Computed values

Pd2CoAu (P4/mmm) was studied in HSE06 hybrid DFT, where its D(E) averaged from about 0.2 eV below to about 0.2 eV above E_F equals 0.487 states/eV per atom, its spin polarization near the Fermi level equals -54.65 %, its shear modulus (VRH average) equals 21.48 GPa, its VRH Young's modulus equals 61.09 GPa, its elastic stiffness coefficient c11 equals 148.8 GPa and its elastic stiffness coefficient c12 equals 117.0 GPa. EuTi2Ir2 (I4/mmm) (in the CaTi2Ir2 lattice) was studied in HSE12s, where its D(E) averaged from about 0.2 eV below to about 0.2 eV above E_F equals 0.603 states/eV per atom, its spin polarization near the Fermi level equals 43.09 % and its highest spin magnetic moment among all atomic sites equals 7.008 μB. MnPd2Sn (Fm-3m) was studied in DFT (PBEsol), where its D(E) averaged from about 0.2 eV below to about 0.2 eV above E_F equals 0.463 states/eV per atom, its average Fermi velocity equals 6.384 10⁵ m/s, its spin polarization near the Fermi level equals -18.63 % and its highest spin magnetic moment among all atomic sites equals 3.945 μB. In the lab, it shows an ordered moment of 4.23 μB (for Mn, magnetic and neutron diffraction study). Within HSE06 hybrid DFT, LaHgSi (I41md) is found to have a D(E) averaged from about 0.2 eV below to about 0.2 eV above E_F of 0.430 states/eV per atom, a shear modulus (VRH average) of 51.93 GPa, a VRH Young's modulus of 128.1 GPa, an elastic stiffness coefficient c11 of 137.3 GPa, an elastic stiffness coefficient c12 of 45.50 GPa and an elastic stiffness coefficient c13 of 46.71 GPa. Within r2SCAN meta-GGA, Y3Hg2Ga (P4/mmm) (in the Y3Au2Ga lattice) is found to have a D(E) averaged from about 0.2 eV below to about 0.2 eV above E_F of 0.725 states/eV per atom. Within DFT (PBEsol), Ru2Pt3 (R-3m) (+2.4% equibiaxial strain in (0001)) is found to have a D(E) averaged from about 0.2 eV below to about 0.2 eV above E_F of 1.160 states/eV per atom, a strain-induced change in total energy of 29.83 meV/atom and an average in-plane normal stress (+ tensile, − compressive) of 12.89 GPa. Within SCAN, ZrPtS3Te (P3m1) is found to have a D(E) averaged from about 0.2 eV below to about 0.2 eV above E_F of 0.166 states/eV per atom. Within MS2, RuPtGaGe (F-43m) is found to have a D(E) averaged from about 0.2 eV below to about 0.2 eV above E_F of 0.979 states/eV per atom and an average Fermi velocity of 3.089 10⁵ m/s.